{"formula": "Li2ZnIn2", "sg": "P4/m", "xc": "r2SCAN", "formation energy from the elements [eV atom⁻¹]": -0.21}
{"formula": "tetragonal OsWTa2", "sg": "P4/mmm", "xc": "r2SCAN", "magnetic moment [μB/atom]": 0.00}
{"formula": "hexagonal AgNd3SiS7", "sg": "P6_3", "xc": "r2SCAN+rVV10", "remark": "without LO-TO splitting", "highest optical phonon frequency at Γ [cm⁻¹]": 554}
{"formula": "tetragonal Ti2ZnCaO6", "sg": "P4_2mc", "xc": "HSE06", "calculated direct band gap [eV]": 3.62}
{"formula": "rhombohedral Rh4Hf3", "sg": "R-3", "xc": "r2SCAN, from the optical spectrum", "Drude plasma frequency [eV]": 2.66}
{"formula": "cubic PtTcTi2", "sg": "Fm-3m", "xc": "PBEsol", "logarithmically averaged phonon energy ħω_log [meV]": 14.6, "defect-free London length λ_L [nm]": 53, "coherence length ξ of the defect-free superconductor [nm]": 206, "superconducting gap anisotropy on the Fermi surface [%]": 60, "λ⟨ω²⟩ [meV²]": 195}
{"formula": "rhombohedral PtPbO3", "sg": "R-3", "xc": "r2SCAN", "V/N [Å^3/atom]": 16.6}
{"formula": "monoclinic WSr2O5", "sg": "C2/c", "case": "NSP calculation", "xc": "r2SCAN", "formation energy from the elements [eV atom⁻¹]": -2.97}
{"formula": "rhombohedral TiPbO3", "sg": "R3m", "case": "gap: HSE06, wavelength: 589, thickness: 500", "xc": "an independent-particle absorption spectrum (r2SCAN+rVV10, shifted to HSE06's gap)", "calculated energy of the absorption threshold above the fundamental gap [eV]": 0.34, "polarization-dependent absorption edge shift [eV]": 0.20, "α(589 nm) [per μm]": 0.00, "photovoltaic efficiency limit for an absorber thickness of 500 nm [%]": 0.8, "refractive index at 589 nm": 2.61, "birefringence at 589 nm": 0.121, "experiment": "TiPbO3 (P4mm): refractive index 2.668 (ceramic, at 633 nm, 300 K, ellipsometry)"}
{"formula": "cubic TaCaN2", "sg": "Fd-3m", "xc": "r2SCAN", "magnetic moment [μB/atom]": 0.00}
{"formula": "Sc6Ru7Al16", "sg": "Fm-3m", "xc": "r2SCAN", "CIELAB a* − b*": -9}
{"formula": "K2Pd3Te4", "sg": "Fmmm", "xc": "HSE06", "calculated direct band gap [eV]": 0.90}
{"formula": "MgO", "sg": "Fm-3m", "xc": "r2SCAN", "density [g/cm^3]": 3.60, "decomposition energy (negative if stable) [meV atom⁻¹]": -1570, "cohesive energy [eV atom⁻¹]": 5.25, "experiment": "density 3.6 g/cm³ (periclase, 298 K), cohesive energy 5.17 eV per atom (cubic, atomization enthalpy at 298 K, thermochemical cycle)"}
{"formula": "BaPbHf2O6", "sg": "Imm2", "xc": "HSE06", "magnetic moment [μB/atom]": 0.00}
{"formula": "SCl4", "sg": "P-1", "xc": "HSE06", "calculated direct band gap [eV]": 2.32}
{"formula": "tetragonal MgPbAg2Se4", "sg": "I-4", "xc": "HSE06", "calculated energy band gap [eV]": 0.49}